DFT results

With r2SCAN, we obtain for the (11-20) surface plane of W4C3 (tungsten carbide) in R-3m (4.5 Å film) a calculated band gap of 0.00 eV.

Calculations on the (110) surface plane of intermetallic TiAuZn2 in Fm-3m (6.6 Å film) with r2SCAN yield a work function of 4.47 eV.

Calculations on Sc6SeTe2 in C2/m with PET-MAD-S 1.6 (machine-learned potential) (remark: without LO-TO splitting) yield a top optical phonon of 286 cm-1.

Calculations on V_C⁰ (site 5 of 5) in C5NbSi4 in P3m1 (70-atom cell, from the pure elements) with PBEsol yield a defect formation energy of 3.73 eV.

Calculations on the (010) surface plane of BaMgF4 (barium magnesium fluoride) in Cmc2_1 (21.9 Å film) with BEEF-vdW yield an electron affinity of 1.78 eV.

Calculations on SrNi4O8 (strontium nickel oxide) in R-3m with r2SCAN yield a largest spin moment on one atom of 1.670 μB.

With PBEsol+DMFT, we obtain for Cr4SnSe8 (chromium tin selenide) in R-3m a largest lasting moment of a d shell in the paramagnet of 3.163 μB and a largest instantaneous moment of a d shell of 3.409 μB.

With LDA, we obtain for the (110) surface of AuSnInSe3 in Cmcm (11.5 Å film) a calculated band gap of 0.48 eV.

With r2SCAN, we obtain for Hg_In (3-fold site) in intermetallic IrIn3 in Cmcm (1 in 18) a density of states within about 0.4 eV of the Fermi level of 0.371 states/eV per atom.

With BEEF-vdW, we obtain for intermetallic Sc4Pt2AgCu in R-3m a density of states within about 0.4 eV of the Fermi level of 0.753 states/eV per atom.

Calculations on V_Zn⁰ (8-fold site) in intermetallic MgY3Zn4 in R-3m (32-atom cell) with r2SCAN+SOC yield a density of states within about 0.4 eV of the Fermi level of 0.625 states/eV per atom.

With LDA, we obtain for the (0001) surface of Co in P6/mmm (8.8 Å film) a work function of 5.26 eV. In experiments on Co (hcp, P63/mmc), the work function is 5.1 eV ((0001) face, 300 K, photoemission).

With r2SCAN, we obtain for intermetallic BaMg2AgGa in I4mm a lattice constant a of 4.757 Å and a lattice constant c of 11.61 Å.

With LDA, we obtain for V_Sb⁰ (site 3 of 5) in BiSb5Te9 in P3m1 (45-atom cell, from the pure elements) (remark: doubtful: it includes the strain energy of another functional's geometry) a defect formation energy of 2.09 eV.

With PBEsol, we obtain for intermetallic Fe2Cu4Al5In3 in C2 a volume of 15.2 Å³/atom.

Calculations on Ba4F4IrRh3Sb4 in I-42m with PET-MAD-S 1.6 (machine-learned potential) yield a transverse speed of sound in a polycrystal of 1.678 km/s and an elastic Debye temperature of 197.5 K.

Calculations on the (11-20) surface plane of SrAgP (strontium silver phosphide) in P6_3/mmc (6.5 Å film) with r2SCAN yield an ionization energy of 4.05 eV.

With r2SCAN, we obtain for a neutral Pt-on-Zn antisite (5-fold site) in Y3Pt2Zn9 in C2/m (28-atom cell, from the pure elements) a defect formation energy of -1.14 eV.

With PBEsol, we obtain for Ta substituting for Sc in Sc4Os7Ge6 in Im-3m (1 in 8) a substitution energy of 0.90 eV.

Calculations on intermetallic Sr2NiAuAl4 in Pm with MS1 yield a density of states within about 0.4 eV of the Fermi level of 0.443 states/eV per atom.

Calculations on the (010) surface plane of Cd2HgS3 (cadmium mercury sulfide) in Cmc2_1 (3.6 Å film) with TM yield an electron affinity of 3.89 eV.

Calculations on the (100) surface plane of intermetallic YScGa in P4/nmm (8.5 Å film) with r2SCAN yield a work function of 2.85 eV.

Calculations on Si_Nb⁰ in NbNiSi2 (niobium nickel silicide) in P4/nmm (32-atom cell, from the pure elements) with OFR2 (remark: doubtful: it includes the strain energy of another functional's geometry) yield a defect formation energy of 4.35 eV.

Calculations on V substituting for Nb in Nb4Mo5 in I4/mmm (1 in 12) with r2SCAN yield a density of states within about 0.4 eV of the Fermi level of 0.592 states/eV per atom.

With PBEsol, we obtain for a neutral vanadium antisite on the Nb site (site 4 of 4) in NbVCo2Ge2 (niobium vanadium cobalt germanide) in Pm (48-atom cell, from the pure elements) a defect formation energy of 0.45 eV.

With BEEF-vdW, we obtain for Mn_Cr in intermetallic CrPt6In in P4/mmm (1 in 4) (remark: doubtful: it includes the strain energy of another functional's geometry) a substitution energy of -0.57 eV.

Calculations on the (001) surface of Zr2Nb in P4/nmm (11.3 Å film) with ADP (force field) yield a surface energy of 0.99 J/m2.

Calculations on Fe_Mn in Mn2Cr3GaS8 (manganese chromium gallium sulfide) in R-3m (1 in 4) with PBEsol yield a substitution energy of 0.57 eV.

Calculations on V_Ge⁰ (4-fold site) in TiCoGe2 (titanium cobalt germanide) in P4/nmm (32-atom cell) with r2SCAN+SOC yield a density of states within about 0.4 eV of the Fermi level of 0.590 states/eV per atom.

Calculations on the (10-10) surface plane of intermetallic CaMgIn in P-62m (6.9 Å film) with r2SCAN yield a work function of 2.98 eV.

With MS0, we obtain for I_Br in AsBr2ClSr3 in P4/mmm (1 in 8) (remark: doubtful: it includes the strain energy of another functional's geometry) a substitution energy of 0.81 eV.

Calculations on Ti substituting for Sr in SrSiO3 in Pm-3m (1 in 8) with PBEsol yield a substitution energy of 4.11 eV.